First-principles data

crystal & space group & experimental value & theory & result \\
\hline
SnGeTe2 & R-3m & - & DFT-PBEsol & volume 28.4 Å³/atom \\
CdZn$_{4}$S$_{5}$ & #119 & CdZn4S5 (alloy, F-43m): band gap = 3.25 eV (film, 190 nm, optical absorption) & PBE+D4 & calculated smallest direct gap 1.657 eV \\